Calculated properties

[HSE06] Hg2Pd3 [C2/m, no. 12]: volume = 17.0 Å³/atom
[PBEsol] BaSrI4 [R-3m, no. 166]: volume = 43.1 Å³/atom
[SevenNet-l3i5 (machine-learned potential)] AgZrPO5 [C2/c, no. 15]: volume = 13.8 Å³/atom
[MS1] SnZnSeTe [Pm, no. 6]: volume = 30.2 Å³/atom
[LDA] BeHgZnS3 [P3m1, no. 156]: volume = 18.7 Å³/atom
[PBEsol] In2Ga2NSb3 [P3m1, no. 156]: volume = 26.9 Å³/atom
[r2SCAN+D3(BJ)-ATM] VSnO4 [Cmmm]: volume = 10.9 Å³/atom
[PBEsol] VRh3 [Pm-3m, no. 221], ε_[001] = -2.4%, uniaxial: volume = 13.1 Å³/atom [expt.: unstrained VRh3 (Pm-3m): volume 13.66 Å³/atom (diffraction)]
[PBEsol] LaGaSi [P-6m2, no. 187] (remark: doubtful: two programs disagree under PBEsol): volume = 21.7 Å³/atom
[PBEsol] CuAg2Al [I4/mmm]: volume = 14.8 Å³/atom
[PET-OMat-S (machine-learned potential)] Hf2AlN3 [Immm]: volume = 10.8 Å³/atom
[PET-OMat-S (machine-learned potential)] Ti3NbAl2C2 [P3m1]: volume = 14.2 Å³/atom